compound; space group; system; experiment; method; result
UZnO4; R-3m, rhombohedral; -; -; HSE06 hybrid DFT; calculated lowest direct bandgap 3.98 eV
Ga2B4P5O20(PO4); P-4; temperature: 300; -; r2SCAN meta-GGA; "four-phonon contribution to the total scattering rate of heat-carrying phonons at room temperature (BTE, r2SCAN) 26 %; κ-weighted median phonon MFP (r2SCAN, BTE, 300 K) 20.2 nm"
SrRa2Br6; Immm, orthorhombic; -; -; r2SCAN+rVV10; net magnetic moment μ 0.00 μ_B/atom
Ni3Bi5S2; P-3m1; -; -; r2SCAN meta-GGA; volume 22.3 Å^3/atom
BiSI; Pnma, orthorhombic; -; -; r2SCAN meta-GGA; m_e* 0.52 m_0
Na2SO4; Cmcm; -; "Na2SO4 (Fddd): refractive index 1.485 (at 589 nm); Na2SO4 (thenardite, Fddd): size of the birefringence 0.015 (single crystal, at 589 nm)"; r2SCAN, of the electrons alone, at long wavelengths; "refractive index (RI) 1.490; birefringence Δn 0.002"
LaLuW2N6; Pc; -; -; r2SCAN meta-GGA; electronic contribution to the dielectric constant 11.69
BeCO3; Ama2, orthorhombic; -; -; r2SCAN meta-GGA; volume 10.3 Å^3/atom
AlGeSe; P-3m1; -; -; HSE06+D3; formation energy from the elements -0.54 eV/atom
BiSiF6; C2/m, monoclinic; -; -; r2SCAN+rVV10; net magnetic moment μ 0.00 μ_B/atom
MgYNaSb2; P3m1, trigonal; -; -; r2SCAN+rVV10; formation energy from the elements -0.82 eV/atom
Na7H2P3O12; Pmn21, orthorhombic; -; -; r2SCAN meta-GGA; "maximum longitudinal piezoelectric constant e_33 1.09 C/m2; largest d_33 over all crystal orientations 21.2 pC/N; maximum longitudinal piezoelectric voltage coefficient 295.4 mV m/N; maximum shear piezoelectric coefficient 27.0 pC/N; hydrostatic piezoelectric coefficient d_h 6.5 pC/N; largest squared coupling factor of the longitudinal thickness mode 26.7 %"
CuSe; F-43m; -; -; PBEsol with the coupling to phonons; Sommerfeld constant γ 5.96 mJ/(mol K²)
PbNb6Sb; Pm-3, cubic; -; -; r2SCAN meta-GGA; formation energy from the elements -0.17 eV/atom
rutile ZnF2; -; -; -; r2SCAN meta-GGA; "fraction of the phonon thermal conductivity carried by interband tunneling at room temperature (r2SCAN BTE) 5 %; κ_ph anisotropy ratio (max/min, 300 K, r2SCAN-BTE) 1.32; smallest principal value of the lattice thermal conductivity tensor at room temperature from the Boltzmann transport equation with r²SCAN 7.02 W m⁻¹ K⁻¹; average frequency-normalised phonon linewidth at room temperature (Boltzmann transport, r2SCAN) 3.2 %; highest principal lattice thermal conductivity (LTC) at room temperature from an r2SCAN phonon BTE calculation 9.26 W m⁻¹ K⁻¹; κ-weighted median phonon MFP (r2SCAN, BTE, 300 K) 12.1 nm"
Zr2HfB4Cl2; P-3m1, trigonal; wavelength: 633, thickness: 10; -; r2SCAN meta-GGA; "chroma in the L*a*b* color space 3; solar absorption efficiency of a flat surface 53 %; visible light transmittance of a 10 nm thick film 35 %; bandwidth of hyperbolic dispersion 0.43 eV"
NaPbBiF6; P3; -; -; r2SCAN meta-GGA; formation energy from the elements -2.69 eV/atom
Tl-1201 (TlSr2CuO5); P4/mmm; -; -; r2SCAN+rVV10, from the optical spectrum; intraband plasma frequency 2.18 eV
HfMoSi; F-43m; wavelength: 633, thickness: 10; -; DFT (PBE); "chroma in the L*a*b* color space 25; solar absorption efficiency of a flat surface 31 %; visible light transmittance of a 10 nm thick film 31 %; bandwidth of hyperbolic dispersion 0.00 eV"
NaCu2P2; I4/mmm; -; -; DFT (PBEsol); "ω_ln 18.8 meV; product λ⟨ω²⟩ of EPC constant and mean square phonon frequency 131 meV²"
3R-WSe2; -; -; WSe2 (2H, P63/mmc): band gap 1.2 eV; r2SCAN+D4; calculated band-gap energy 1.21 eV
PdLi2; P-3m1, trigonal; -; -; r2SCAN meta-GGA; "E_hull (compound itself excluded from the hull) -27 meV/atom; Fermi-level density of states 0.23 per eV per atom"
CrNbSi; P-62m, hexagonal; -; -; DFT (PBE); "ω_p,min over all directions 1.59 eV; ω_p (maximum over directions) 2.40 eV; rms group velocity of electrons at the Fermi energy 1.85 10⁵ m/s; ρλ figure of merit 27.3 10⁻¹⁶ Ω m²; ρ_0λ along the optimal transport axis 16.9 10⁻¹⁶ Ω m²; (ρλ)_max (worst axis) 39.5 10⁻¹⁶ Ω m²"
CaZrF6; P42/m; -; -; r2SCAN meta-GGA; formation energy from the elements -4.14 eV/atom